Calculated properties

1. monoclinic PtCu<sub>3</sub> intermetallic (space group #10), (100) face, 12.6 Å thick film: DFT-LDA electronic density of states near the Fermi level (within about 0.2 eV) 0.445 states/eV per atom
2. anatase-type zirconia (space group #141), (110) face, 5.7 Å thick film: HSE06@PBE computed minimum direct band gap 5.819 eV; vs observed: bulk ZrO2 (monoclinic, P21/c): smallest direct gap 5.3 eV (electron energy loss spectroscopy)
3. monoclinic platinum palladium selenide (PtPdSe<sub>4</sub>) (space group #14), (010) face, 11.8 Å thick film: HSE06 hybrid DFT computed minimum direct band gap 0.972 eV
4. Ga2CO (space group P3m1), (11-20) surface, 8.3 Å film: DFT (PBE) surface energy γ 1.04 J m⁻²
5. MoGeSi (space group Fdd2), (010) surface, 11.0 Å film: DFT-LDA workfunction 4.60 eV
6. orthorhombic ordered Ge<sub>0.5</sub>Si<sub>0.5</sub>O<sub>2</sub> (space group #65): rSCAN (remark: doubtful: it includes the strain energy of another functional's geometry) formation energy per atom -2.38 eV atom⁻¹
7. CaMg intermetallic, (11-20) surface slab, t<sub>film</sub> ≈ 7 Å, surface ∥ parent {110}_cubic, outermost Ca → Li: DFT-LDA workfunction 3.35 eV
8. CdZn4S3Te2 (space group R3m): DFT-LDA (remark: doubtful: the gap is so narrow that the bands may be crossed or inverted) computed E<sub>gap</sub> 0.11 eV